Formula & Space group & Case & Theory & Remark & Result & experiment \\
\hline
demicheleite-(Cl) (bismuth sulfochloride) & - & - & PBE+D3(BJ) & - & a 7.777 Å; lattice constant b 3.987 Å; unit-cell edge length c 9.777 Å; density ρ 6.058 g cm⁻³; ⟨dNN⟩ 2.730 Å & a = 7.751, b = 3.995, c = 9.992 Å (diffraction, on the paper's own axes), density = 6.04 g/cm³ (298 K, X-ray) \\
Mn2CoNiGe2 & P-6m2 & - & MACE-MPA-0 (machine-learned potential) & - & atomic volume 12.8 A^3/atom & - \\
fcc platinum & - & - & revPBE & - & atomic volume 15.8 A^3/atom & volume = 15.08 Å³/atom (diffraction) \\
FeVAlO₄ & Imma & - & r²SCAN & - & largest on-site spin moment 3.710 Bohr magnetons & - \\
ilmenite-type MgGeO3 & R-3 & - & r²SCAN & doubtful: it includes the strain energy of another functional's geometry & energy relative to the C2/c phase -19.67 meV atom⁻¹ & - \\
VPtSSe3 & P3m1 & -1.6% biaxial strain in the (0001) plane & PBE+D3(BJ) & - & atomic volume 19.0 A^3/atom & - \\
NbWS₄ & P3̄m1 & - & GFN1-xTB (tight binding) & - & electronic density of states near the Fermi level (within about 0.4 eV) 0.495 states/eV per atom & - \\
RuIr & Pm3̄m & - & MACE-MPA-0 (machine-learned potential) & - & energy relative to the P4/mmm phase 603.2 meV atom⁻¹ & - \\